At the HSE12 level, post-perovskite MgGeO3 (space group Cmcm) shows a calculated electronic band gap of 5.28 eV. Experimentally, MgGeO3 (Pbca) has an optical gap of 5.68 eV (polycrystal, 295 K, diffuse reflectance).

At the MS0 level, HfAlC2 (space group P4/mmm) (-1.2% uniaxial strain along [001]) shows a V/N of 11.2 Å³ per atom.

According to r²SCAN, RbMoSeO6 (space group P312) has a lattice parameter a of 5.131 Å, a lattice parameter c of 6.244 Å, a mass density of 4.158 g/cm^3, a mean NN distance of 1.987 Å, a minimum distance from Se to its nearest neighbors of 1.862 Å and a largest Se–ligand distance in the first coordination shell of 1.862 Å.

According to GGA-PBEsol, hafnium monosilicide (HfSi) (space group P6_3/mmc) has a formation energy of -0.13 eV atom⁻¹. Experimentally, HfSi (Pnma) has a formation enthalpy of -34 kcal/mol, or -0.737 eV/atom (298 K, listed as formation energy).

According to PET-OMat-S (machine-learned potential), Cd2HgMgS4 (space group R3m) has a formation energy of -0.70 eV atom⁻¹.

At the GGA-PBEsol level, In2GaAl2N5 (space group Cm) shows a V/N of 12.5 Å³ per atom.

According to r²SCAN, VFe3 (space group Pm-3m) (remark: doubtful) has a mean density of states in a window of roughly ±0.2 eV centred on EF of 0.958 states/eV per atom, a mean Fermi speed of 2.217 10⁵ m/s, a spin polarization near EF of -93.44 % and a maximum site-projected spin moment of 2.403 Bohr magnetons.

At the r2SCAN+D3(BJ)-ATM level, aluminium tetraoxycarbide (Al4CO4) (space group Cmc2_1) ([010] axis strained by +2%, remaining dimensions unchanged) shows a static dielectric constant of 5.9.

At the GGA-PBEsol level, lithium gallium diselenide (LiGaSe2) (space group P-4m2) shows a Voigt–Reuss–Hill shear modulus of 16.93 GPa, an E_Hill of 44.72 GPa, an elastic constant C11 of 90.58 GPa, an elastic constant C12 of 13.31 GPa and an elastic constant C13 of 28.85 GPa.

According to r2SCAN+D3(BJ), scheelite-type scandium orthovanadate (space group I4_1/a) has a calculated electronic band gap of 2.78 eV. Experiment gives ScVO4 (I41/amd) an optical gap of 3.49 eV (77 K, lowest band of the luminescence excitation spectrum).

At the r2SCAN+rVV10 level, Heusler FeCo2In shows a V/N of 13.0 Å³ per atom. Measurements on it find a volume of 11.67 Å³/atom (diffraction).

According to PET-OMat-S (machine-learned potential), ScGaAlN3 (space group P3m1) (+0.5% uniaxial strain along [1-100]) has a V/N of 9.9 Å³ per atom.

At the HSE level, tetragonal yttrium orthoniobate ([001] axis strained by +1.5%, remaining dimensions unchanged) shows a calculated electronic band gap of 5.48 eV. Experimentally, unstrained YNbO4 (monoclinic fergusonite, C2/c) has a band gap of 4.56 eV (powder, 300 K, diffuse reflectance).

At the GGA-PBEsol level, double perovskite Ba2ErSbO6 shows a calculated electronic band gap of 0.00 eV.

At the GGA-PBEsol level, TiTaMo3 (space group Fmm2) shows a V/N of 15.8 Å³ per atom.

At the HSE level, Ag2B2SeTe3 (space group C2) (+3% equibiaxial strain in (001)) shows a calculated electronic band gap of 1.78 eV.

According to MS-B86bl, GdIr2Ga2 (space group I4/mmm) (-1% [001] uniaxial strain) has a V/N of 17.7 Å³ per atom.

According to r²SCAN, Ag2Ga2TeS3 (space group C2) has a formation energy of -0.55 eV atom⁻¹.

At the GGA-PBEsol level, NaLaIn2Cl6 (space group R3) shows a V/N of 30.8 Å³ per atom.

At the LDA level, Ti2S2SeTe (space group P3m1) shows a mean density of states in a window of roughly ±0.2 eV centred on EF of 0.374 states/eV per atom.

According to GGA-PBEsol, Ni4MnCu3 (space group Fmm2) has a mean density of states in a window of roughly ±0.4 eV centred on EF of 1.072 states/eV per atom, a spin polarization near EF of -16.34 %, a Voigt–Reuss–Hill shear modulus of 80.54 GPa, an E_Hill of 211.9 GPa, a maximum phonon frequency at Γ (simulation cell) of 290.4 1/cm and a maximum site-projected spin moment of 3.237 Bohr magnetons.

At the HSE level, Au2CuSn (space group Pm) (remark: doubtful: it includes the strain energy of another functional's geometry) shows a formation energy of 0.02 eV atom⁻¹.

According to r²SCAN, Ir4N (space group Pm-3m) has a formation energy of 0.84 eV atom⁻¹.

According to HSE, ScMn2Si2 (space group I4/mmm) (remark: doubtful) has a V/N of 16.7 Å³ per atom.

At the SevenNet-0 (machine-learned potential) level, lithium triniobate (LiNb3O8) (space group Cm) shows a Voigt–Reuss–Hill shear modulus of 36.94 GPa, an E_Hill of 98.54 GPa, a Poisson's ratio νH in the Hill approximation of 0.334, a polycrystalline longitudinal elastic wave velocity vl of 6.010 km s⁻¹, a speed of sound (shear waves, polycrystal) of 3.002 km s⁻¹ and an elastic-constant Debye temperature TD of 416.4 K.

According to SCAN, Ti6ZnSn (space group Pm-3) has a V/N of 16.8 Å³ per atom.

According to HSE, Pt2RhCu3 (space group P4/mmm) has a mean density of states in a window of roughly ±0.2 eV centred on EF of 0.429 states/eV per atom, a spin polarization near EF of -34.80 % and a maximum site-projected spin moment of 1.347 Bohr magnetons.

At the SevenNet-0 (machine-learned potential) level, InGa3P3Sb (space group R3m) (+0.5% equibiaxial strain in (0001)) shows a V/N of 24.3 Å³ per atom.

According to HSE, ScGaAl2N4 (space group Cm) has a calculated electronic band gap of 4.33 eV.

At the GGA-PBEsol level, Li2TlGaTe4 (space group I-4) (+2% [001] uniaxial strain) (remark: doubtful) shows an orientationally averaged electronic relative permittivity εr,∞ of 9.096 and a mean long-wavelength refractive index of 3.016.

At the r²SCAN level, MnAlF5 (space group Immm) (+1.6% biaxial strain in the (100) plane) shows a maximum site-projected spin moment of 4.406 Bohr magnetons, an energy difference ΔE with respect to the unstrained lattice of 4.468 meV per atom and an average in-plane stress (tensile positive) of 3.574 GPa. Experimentally, unstrained MnAlF5 (phase not stated) has an ordered moment of 4.05 μB (for Mn, 1.2 K).

At the GGA-PBEsol level, CoMoCu (space group P4/nmm) (remark: without LO-TO splitting) shows a highest optical phonon frequency at Γ of 266 1/cm.